First-principles data

HSE06 run on tetragonal Sr4BaS5 (space group I4/mmm, #139) finished: formation energy = -2.3 eV/atom
LDA run on Sr2PtCu (space group R3m) finished: volume = 30 Å³/atom
MACE-MPA-0 (machine-learned potential) run on CoNiZn2 (space group I4/mmm) finished: volume = 12 Å³/atom
r2SCAN run on tetragonal In2AlP2As (space group I-4m2, #119) finished: volume = 25 Å³/atom
B1WC run on roquesite (CuInS2) finished: calculated band gap = 1.1 eV; vs observed: band gap = 1.53 eV (chalcopyrite, 300 K)
rVV10 run on rhombohedral GeSe (space group R-3m, #166), [1-100], [11-20] shear strain component = +3.6% (remark: without LO-TO splitting) finished: highest zone-center phonon frequency = 240 cm-1; vs observed: unstrained GeSe (gamma, hexagonal layered, P63mc): highest zone-centre phonon = 269 cm⁻¹ (Raman spectroscopy)
r²SCAN+rVV10 run on trigonal Zr3SSe3Te2 (space group P3m1, #156) finished: formation energy = -1.4 eV/atom
PBEsol run on ZnSe (space group P63mc), on the lattice of ZnS finished: static dielectric constant = 9; vs observed: unstrained ZnSe (F-43m): static permittivity = 9.1 (unclamped)
PET-OMat-S+D3(BJ) (machine-learned potential) run on trigonal Cd4Zn2STe5 (space group P3m1, #156) finished: bulk modulus = 43 GPa
r2SCAN run on chalcopyrite AgAlS2, +2% axial strain in the [001] direction finished: volume = 21 Å³/atom; vs observed: unstrained AgAlS2 (I-42d): volume = 20.80 Å³/atom (diffraction)
r²SCAN+rVV10 run on LuAlTa2O8 (space group Cmmm) finished: formation energy = -3.3 eV/atom
PBEsol run on BaPdAgCd (space group R3m) (remark: without LO-TO splitting) finished: highest zone-center phonon frequency = 168 cm-1
PET-MAD-S 1.6 (machine-learned potential) run on orthorhombic HfZr3O8 (space group C222, #21) (remark: without LO-TO splitting) finished: highest zone-center phonon frequency = 801 cm-1
PET-OMAD-S (machine-learned potential) run on orthorhombic AuCa (space group Cmcm, #63) (remark: without LO-TO splitting) finished: highest zone-center phonon frequency = 196 cm-1
PBEsol run on tetragonal FeGa2Te4 (space group P-42m, #111), uniaxial strain ∥ [001]: -3.6%, transverse dimensions constant (remark: not the ground state) finished: density of states within about 0.2 eV of the Fermi level = 0.486 states/eV per atom, spin polarisation near the Fermi level = -57.37 %, largest spin moment on one atom = 3.008 μB, energy relative to the unstrained cell = 6.421 meV/atom, uniaxial stress, positive in tension = -1.948 GPa
BEEF-vdW run on orthorhombic InGaAl3N5 (space group Imm2, #44) finished: formation energy = -0.8 eV/atom
SevenNet-l3i5 (machine-learned potential) run on Hf2Zr3TiN6 (space group P-62m) finished: lowest optical phonon at the zone centre (negative if imaginary) = 132.2 cm⁻¹
evGW@r²SCAN run on Sr2IrH5 (space group I4mm), +3.6% uniaxial strain along [001] finished: calculated smallest direct gap = 1.982 eV
PBEsol run on monoclinic Pb2CaMoO6 (space group C2/m, #12) finished: lowest optical phonon at the zone centre (negative if imaginary) = -26.45 cm⁻¹, mean electronic relative permittivity = 7.210, long-wavelength refractive index (mean over directions) = 2.685
HSE06 run on orthorhombic Mg2Cd2STe3 (space group Pmm2, #25) finished: volume = 32 Å³/atom
WC run on tetragonal Pb4S3Se (space group I4/mmm, #139) finished: calculated band gap = 0.2 eV
r²SCAN+D3(BJ) run on InSbSe2 (space group P4/mmm) (remark: doubtful) finished: formation energy = -0.3 eV/atom
HSE06 run on trigonal Pd2Cd3 (space group P-3m1, #164) (remark: without LO-TO splitting) finished: highest zone-center phonon frequency = 173 cm-1
HSEsol run on Zr3MoPt2Si3 (space group Amm2) finished: volume = 16 Å³/atom